DFT results

At the DFT-PBEsol level, BaSrZr2O6 [R3m, #160] shows a V/N of 14 Å³ per atom.
According to DFT-PBEsol, Be3ZnO4 [I-42m, #121] (+0.5% biaxial strain in the (001) plane) has a V/N of 8 Å³ per atom.
According to DFT (LDA), B2NP [Pmm2, #25] (at 0.5 GPa) has a V/N of 12 Å³ per atom.
At the DFT-PBE level, Hf3ZrTi2N6 [Pm, #6] (+1.5% biaxial strain in the (001) plane) shows a V/N of 11 Å³ per atom.
According to SevenNet-0 (machine-learned potential), Fe2PtNi [I4/mmm] has a V/N of 13 Å³ per atom.
At the RPBE level, CdIn2Se4 (cadmium indium selenide) [I-42m, #121] (at 4.5 GPa) shows a V/N of 28 Å³ per atom.
At the DFT-r2SCAN level, Cs2Sn2Cl3Br3 [Pmm2, #25] (+1.2% biaxial strain in the (001) plane) shows a V/N of 38 Å³ per atom.
According to MACE-MPA-0 (machine-learned potential), Ba2SiVS6 [P-3m1, #164] has a V/N of 23 Å³ per atom.
According to DFT-PBEsol, CsCl-type MnPd (+1.5% biaxial strain in the (001) plane) has a V/N of 14 Å³ per atom. In experiments on unstrained MnPd (Pm-3m), the volume is 15.63 Å³/atom (diffraction).
According to PET-OMat-S (machine-learned potential), NbMo [Cmmm] (-1.5% biaxial strain in the (100) plane) has a V/N of 17 Å³ per atom.
According to DFT (LDA), LiIn3 [Pm-3m, #221] has a V/N of 22 Å³ per atom.
According to DFT-PBE, Ag2GeS3 [Cc, #9] has a V/N of 23 Å³ per atom. Experiment gives Ag2GeS3 (Cmc21) a volume of 22.06 Å³/atom (diffraction).
According to WC, Hg3Zn3S5Se [P3m1] (-2% biaxial strain in the (0001) plane) has a V/N of 23 Å³ per atom.
At the PBE+D3(BJ) level, NaH (sodium hydride) [Fm-3m, #225] shows a V/N of 13 Å³ per atom. In the lab, it shows a volume of 14.53 Å³/atom (diffraction).
According to DFT-r2SCAN, Cu2Se (cuprous selenide) [Pn-3m, #224] (at 4.5 GPa) has a V/N of 22 Å³ per atom. Experiment gives Cu2Se (F-43m) at ambient pressure a volume of 16.60 Å³/atom (diffraction).
At the DFT-PBEsol level, pyrite-type germania (at 12 GPa) shows a V/N of 8 Å³ per atom. In experiments on GeO2 (P42/mnm) at ambient pressure, the volume is 9.20 Å³/atom (diffraction).